Calculated properties

At the DFT-LDA level, the AsGaInN(11-20) surface [#160] (5.4 Å slab) shows an ionisation energy of 4.9 eV.
According to GGA-PBE, the (10-10) surface of CdMgO2 [R-3m] (5.4 Å film) has an ionisation energy of 4.3 eV.
At the RPBE level, the HfO4Zr(001) surface [#11] (14.3 Å slab) (remark: doubtful: the cells may differ in a second way, such as a distortion that only some of them made, so their differences needn't come from the stated change) shows an ionisation energy of 5.5 eV.
According to DFT-LDA, the CdSe5Zn4(100) surface [#119] (4.1 Å slab) has an ionisation energy of 5.8 eV.
According to r²SCAN, the N2ScY(010) surface [#12] (8.3 Å slab) has an ionisation energy of 3.0 eV.
At the DFT-LDA level, the (11-20) surface of PbFCl [P63/mmc] (4.3 Å film) shows an ionisation energy of 7.0 eV.
According to GGA-PBEsol, the (001) surface of open-framework Si (Si24) [#63] (6.3 Å thick hydrogen-passivated film) has an ionisation energy of 4.5 eV.
According to GGA-PBEsol, the C2SiTi(10-10) surface [#186] (14.0 Å slab) has an ionisation energy of 4.9 eV.
At the DFT-LDA level, a freestanding sheet of AlN shows an ionisation energy of 5.8 eV.
At the GGA-PBEsol level, the (111) surface of Cu2O [Pn-3m] (5.0 Å film) shows an ionisation energy of 5.4 eV. When it is measured, the ionisation energy is 5.78 eV ((111) face, 90 K, 6 eV laser photoemission).
According to PBE+D3(BJ), a freestanding sheet of SSeW [#12] (1 ML) has an ionisation energy of 5.3 eV.
At the HSE06@PBE level, a freestanding sheet of tungstenite (S2W) [#194] (5-layer) shows an ionisation energy of 5.3 eV. As measured, S2W (R3m) has an ionisation energy of 5.74 eV (film, 1 layer).
At the GGA-PBE level, a freestanding sheet of Bi4S3Sb4SeTe8 (remark: doubtful) shows an ionisation energy of 4.0 eV.
At the HSE06+D3(BJ) level, the (11-20) surface of wurtzite ZnSe [P63mc] (8.1 Å film) shows an ionisation energy of 6.5 eV. As measured, ZnSe (F-43m) has an ionisation energy of 6.76 eV.
At the GGA-PBE level, the (110) surface of CdO [F-43m] (3.5 Å film) shows an ionisation energy of 5.6 eV.
According to r²SCAN, the Lu2Se3(010) surface [#71] (8.3 Å slab) has an ionisation energy of 5.6 eV.